Simulation summary

Fe2Co5Si (Pbam) by r2SCAN meta-GGA => electronic DOS in a window of about ±0.4 eV centered on the Fermi energy 0.600 states/eV per atom, degree of spin polarisation around E_F -39.76 %, max. atomic spin moment m_s 3.002 Bohr magnetons
ditantalum silicide (I4/mcm), substitutional In on the Si site, 12.5% In-doped by HSE06 hybrid DFT => electronic DOS in a window of about ±0.4 eV centered on the Fermi energy 0.441 states/eV per atom
W (Pm-3n) by mBEEF => electronic DOS in a window of about ±0.4 eV centered on the Fermi energy 0.418 states/eV per atom
MgCo6GaC2 (Fm-3m), neutral Co antisite on the Mg site, 40-atom supercell by r2SCAN meta-GGA => electronic DOS in a window of about ±0.4 eV centered on the Fermi energy 0.524 states/eV per atom, degree of spin polarisation around E_F -22.57 %, max. atomic spin moment m_s 2.302 Bohr magnetons
Mg2ScSn (P4/mmm) by vdW-DF3-opt2 => electronic DOS in a window of about ±0.4 eV centered on the Fermi energy 0.404 states/eV per atom
Tl2TcF6 (P-3m1), substitutional Cd on the Tl site, site fraction 1/6 by GGA-PBEsol (remark: doubtful: the average over energy may be far from the value at the Fermi level itself, and can even change the other way) => electronic DOS in a window of about ±0.4 eV centered on the Fermi energy 0.917 states/eV per atom
CaCu2Si (P63/mmc), substitutional Pt on the Cu site, site fraction 1/16 by r²SCAN+D3(BJ) => electronic DOS in a window of about ±0.4 eV centered on the Fermi energy 0.327 states/eV per atom
TaNb2Si6 (C222) by OFR2 => electronic DOS in a window of about ±0.4 eV centered on the Fermi energy 0.303 states/eV per atom
CsCl-type iron monoaluminide by r²SCAN+rVV10 => electronic DOS in a window of about ±0.4 eV centered on the Fermi energy 1.027 states/eV per atom, degree of spin polarisation around E_F -79.07 %, max. atomic spin moment m_s 0.871 Bohr magnetons [observed: ordered moment 0 μB (for Fe)]
In3Au4Sb3Bi2 (Cm), neutral Au monovacancy (next to 3 Bi and 5 Sb), 36-atom supercell by GGA-PBEsol => electronic DOS in a window of about ±0.4 eV centered on the Fermi energy 0.409 states/eV per atom
HfNiZn11 (P-1) by GGA-PBEsol => electronic DOS in a window of about ±0.4 eV centered on the Fermi energy 0.317 states/eV per atom
Zr2BTe (P63/mmc), neutral B vacancy, 32-atom cell by DFT-LDA => electronic DOS in a window of about ±0.4 eV centered on the Fermi energy 0.454 states/eV per atom